Computed values

| formula | symmetry | system | theory | volume per atom [A^3/atom] | experiment |
|---|---|---|---|---|---|
| Hf6CN3 | Pm, No. 6 | biaxial ε_∥ = -1.5%, (100) plane | r²SCAN | 13.7 | - |
| PbSiAs2 | R3m | at 6 GPa | r2SCAN+D3(BJ) | 22.5 | - |
| CsPbI2Br perovskite | P4/mmm | - | MACE-MPA-0 (machine-learned potential) | 49.6 | CsPbI2Br (P21/m): volume = 48.16 Å³/atom (295 K, diffraction) |
| TiWO5 | I4mm, No. 107 | at 20 GPa | r2SCAN+SOC | 14.4 | - |
| YAl5N6 | P-3m1, No. 164 | at 12 GPa | PET-MAD-S 1.6 (machine-learned potential) | 8.8 | - |
| MgBe2N2 | P-3m1 | - | r²SCAN | 7.6 | volume = 7.70 Å³/atom (diffraction) |
| MgZrO3 | Cmcm, No. 63 | - | GGA-PBEsol | 11.9 | - |
| GeSi4C5 | R3m | at 3 GPa | LDA | 10.2 | - |
| ordered HgSe0.4Te0.6 | R3m, No. 160 | biaxial ε_∥ = +1%, (001) plane | GGA-PBE | 34.8 | - |
| zircon-type ScPO4 | I41/amd | -0.5% biaxial strain in the (001) plane | LDA | 10.0 | unstrained ScPO4 (I41/amd): volume = 10.43 Å³/atom (diffraction) |
| Li6BSi2 | P-62m, No. 189 | - | GGA-PBE | 13.2 | - |
| hexagonal H2CdO2 | - | - | r2SCAN+D4 | 9.8 | H2CdO2 (Cm): volume = 9.85 Å³/atom (diffraction) |
| AlVO4 | P63mc | - | GGA-PBEsol | 21.1 | - |
| MgZn2O3 | Imm2 | +1.2% uniaxial strain along [001] | SevenNet-0 (machine-learned potential) | 12.4 | - |
| ordered CuIn0.5Ga0.5O2 | P-3m1, No. 164 | - | r2SCAN+D3(BJ) | 12.1 | - |
| CoNi | Fd-3m, No. 227 | - | EAM (force field) | 11.6 | - |
| ordered Ga0.5Al0.5BN2 | P1, No. 1 | P1 chemical order, 54% hetero-pairs | GGA-PBEsol | 8.5 | - |
| HgPbTe2 | P-4m2, No. 115 | - | PET-OMat-S+D3(BJ) (machine-learned potential) | 41.1 | - |
| Hf2InC MAX phase | P63/mmc | - | GGA-PBE | 17.8 | - |
| Au3Bi | Pmmn, No. 59 | - | r²SCAN | 21.0 | - |
| FeCoNi2 | C2/m | - | GGA-PBE | 11.1 | - |
| HfNb2N3 | P-3m1 | - | optB88-vdW | 11.1 | - |
| AgIn | P4/mmm | started as Cmmm | GGA-PBEsol | 19.6 | - |
| LiGaF4 | R-3m, No. 166 | - | PET-MAD-S 1.6+D3(BJ) (machine-learned potential) | 9.9 | - |
| ordered AlAs0.5P0.5 | P3m1, No. 156 | - | LDA+SOC | 21.1 | - |
| GaAs | P63/mmc, No. 194 | - | r²SCAN | 19.1 | GaAs (F-43m): volume = 22.59 Å³/atom (diffraction) |
| ordered In0.5Ga0.5P0.75As0.25 | R3m, No. 160 | biaxial ε_∥ = -1.5%, (0001) plane | PET-OMat-S+D3(BJ) (machine-learned potential) | 23.0 | - |
| PbRu3O8 | Cmmm | -0.5% biaxial strain in the (001) plane | LDA | 11.0 | - |
| CaVCrO4 | Imma, No. 74 | - | GGA-PBEsol | 11.6 | - |
| FeGa3 | P42/mnm | -1.5% biaxial strain in the (001) plane | PET-MAD-S 1.6+D3(BJ) (machine-learned potential) | 15.1 | unstrained FeGa3 (P42/mnm): volume = 16.07 Å³/atom (diffraction) |
| Bi3Sb | Pm | - | GGA-PBEsol | 33.5 | - |
| ordered Sc0.25Ga0.5Al0.25N | P-42m, No. 111 | biaxial ε_∥ = -1%, (001) plane | PET-OMAD-S (machine-learned potential) | 11.7 | - |